Simulation summary

Within DFT-PBE, PrSiB3 (space group I41/amd) is found to have a volume of 13.2 Å³/atom.
RbCoMn3O8 (space group R-3m) was studied in r2SCAN+rVV10, where its bulk modulus equals 62 GPa.
Ag2SrO2 (space group I41/amd) was studied in r2SCAN+rVV10, where its shear modulus equals 25 GPa and its Young's modulus equals 69 GPa.
AgAuP3 (space group C2/m) was studied in DFT-r2SCAN, where its net moment equals 0.00 μB/atom.
γ-MnO(OH) (space group P21/c) was studied in r2SCAN+U, where its computed least direct gap equals 0.69 eV.
Within DFT-HSE06, K3FeTe2O9 (space group P63/mmc) is found to have a density of 4.81 g/cm³.
Sc4Zr3O12 (space group R3) was studied in DFT-PBE, where its density equals 4.76 g/cm³, its energy above competing phases equals 15 meV/atom and its cohesive energy equals 7.29 eV/atom.
CuCoO3 (space group R-3) was studied in DFT-r2SCAN, where its volume equals 8.9 Å³/atom.
Within G0W0 from HSE06, AcCoH6 (space group R-3m) (start: HSE06) is found to have a least direct gap by G0W0 from HSE06 of 3.63 eV and an excess of the least direct gap over the band gap by G0W0 from HSE06 of 0.05 eV.
Cu2SnS3 (space group Cc) was studied in DFT-r2SCAN, where its volume equals 20.0 Å³/atom. When it is measured, the volume is 20.11 Å³/atom (diffraction).
Within r2SCAN+U+rVV10, TlWOCl4 (space group C2/m) is found to have a volume of 23.3 Å³/atom.
Within r2SCAN+rVV10, K2RuF6 (space group C2/m) is found to have a density of 3.83 g/cm³, an energy above competing phases of -105 meV/atom and a cohesive energy of 4.17 eV/atom.